First-principles data

zinc blende ZnS (F4̄3m, #216)
functional: HSE06+D3
transverse optical phonon frequency at the Γ point: 289 cm⁻¹
experiment: zone-centre TO phonon = 273 cm⁻¹ (zincblende, 300 K)

β-potassium chromate
functional: optB86b-vdW
V/N: 16.4 Å³/atom
experiment: volume = 16.84 Å³/atom (diffraction)

full-Heusler MnRu₂Ge
functional: B3LYP
V/N: 13.9 Å³/atom

RbSb (P212121), on the r2SCAN+rVV10 structure
functional: G₀W₀@r2SCAN, plus r2SCAN's shift by spin-orbit coupling
calculated electronic band gap: 1.41 eV
experiment: band gap = 0.88 eV

AlNbNi₂ (Fm3̄m, #225)
functional: LAK
lattice constant a: 6.018 Å
experiment: a = 5.969 Å (experimental value quoted from Waki et al.)

orthorhombic strontium hydride
functional: rVV10
formation energy: -0.63 eV atom⁻¹
experiment: formation enthalpy = -180.5 kJ/mol (298 K)

AlNdGe (I4₁md, #109)
functional: HSEsol
ΘD: 378 K

orthorhombic erbium orthoferrite
functional: BLYP
lattice constant a: 5.823 Å
lattice parameter b: 7.530 Å
lattice constant c: 5.273 Å
experiment: a = 5.582, b = 7.591, c = 5.263 Å (diffraction, on the paper's own axes)

Cr2O3 (R-3c)
functional: rev-vdW-DF2
remark: in its own antiferromagnetic order
net magnetic moment μ: 0.00 μB/atom

V₂MnO₄ (Fd3̄m, #227)
functional: r2SCAN+D3
remark: D3 may have made this false
formation energy: -2.49 eV atom⁻¹

La4Ni3O10 (Cmce)
functional: BEEF-vdW
remark: in its own antiferromagnetic order
net magnetic moment μ: 0.00 μB/atom

farringtonite magnesium phosphate
functional: r2SCAN+D4
calculated electronic band gap: 6.00 eV

Pt₃Li₂B (P4₃32, #212)
functional: revPBE
V/N: 13.5 Å³/atom
experiment: volume = 12.84 Å³/atom (diffraction)

fcc calcium
functional: DFT-r2SCAN
V/N: 43.1 Å³/atom
experiment: volume = 43.63 Å³/atom (299 K, diffraction)

NaInTe2 (I4/mcm)
functional: vdW-DF-cx
formation energy: -0.57 eV atom⁻¹

galena (lead sulfide) (Fm3̄m, #225), lattice parameters and atomic positions from r2SCAN+rVV10
functional: r2SCAN+rVV10 with independent particles and HSE06's gap, where absorption reaches 1 per μm
calculated optical band gap energy: 0.94 eV
experiment: band gap = 0.4 eV (bulk)

Na2In2GeSe6 (Cc)
functional: r2SCANh
calculated smallest direct band-gap energy Eg,dir: 2.51 eV
experiment: band gap = 2.47 eV (monoclinic)

B1 barium telluride
functional: DFT-r2SCAN
crystal cohesive energy: 4.27 eV atom⁻¹
experiment: cohesive energy = 707 kJ/mol (heats of formation)

delafossite CuGaO2 (R-3m)
functional: DFT-PBEsol
V/N: 10.9 Å³/atom
experiment: volume = 11.32 Å³/atom (diffraction)

W₁₀O₂₉ (P2/m, #10)
functional: r2SCAN+U
formation energy: -2.18 eV atom⁻¹
experiment: formation enthalpy = -16200 kJ/mol for W20O58, or -2.15 eV/atom (monoclinic)

C15 Co₂Nb
functional: B3LYP
remark: in its own antiferromagnetic order
net magnetic moment μ: 0.00 μB/atom

YbNaP₂S₆ (P1̄, #2)
functional: DFT-HSE06
lattice constant a: 6.946 Å
lattice parameter b: 7.111 Å
lattice constant c: 9.179 Å
interaxial angle alpha: 86.64 °
unit cell parameter beta: 88.04 °
lattice angle γ: 88.04 °

K2SO4 (Pnma)
functional: LAK
shear modulus (isotropic average): 22.6 GPa
aggregate Young's modulus: 57.5 GPa
aggregate Poisson's ratio: 0.271
C11: 76.8 GPa
C12: 27.4 GPa
C13: 26.1 GPa
experiment: shear modulus = 17.4 GPa, Young's modulus = 44.1 GPa, Poisson's ratio = 0.27

melilite-type CdSr₂Ge₂OS₆
functional: optB88-vdW
V/N: 24.3 Å³/atom

tetradymite-type Sb₂Te₂Se
functional: MS2
vL: 2.79 km s⁻¹
shear wave velocity: 1.71 km s⁻¹
ΘD: 172 K

yttrium barium copper oxide (Pmmm, #47)
functional: revPBE+D3
V/N: 13.3 Å³/atom
experiment: volume = 13.30 Å³/atom (diffraction)

KZn₄B₃O₉ (P2/c, #13)
functional: B3LYP
lattice constant a: 7.022 Å
lattice parameter b: 5.037 Å
lattice constant c: 12.826 Å
unit cell parameter beta: 94.32 °

chalcopyrite zinc silicon arsenide
functional: r2SCAN+D3
formation energy: -0.27 eV atom⁻¹
experiment: formation enthalpy = -92.9 kJ/mol

cubic barium fluoride (Fm3̄m, #225)
functional: BLYP
remark: without LO-TO splitting
maximum zone-center phonon frequency (no LO-TO splitting): 226 cm⁻¹
experiment: highest zone-centre phonon = 240.9 cm⁻¹ (fluorite, single crystal, 300 K, Raman spectroscopy)

scacchite (manganese(II) chloride) (R3̄m, #166)
functional: PBE+D3
remark: D3 may have made this false
lattice constant a: 3.639 Å
lattice constant c: 17.502 Å
experiment: a = 3.711 Å (hexagonal)

spinel Sc₂CdS₄
functional: DFT-PBE
V/N: 22.6 Å³/atom

Sn₇Ru₃ (Im3̄m, #229)
functional: revPBE
V/N: 21.6 Å³/atom
experiment: volume = 20.46 Å³/atom (293 K, diffraction)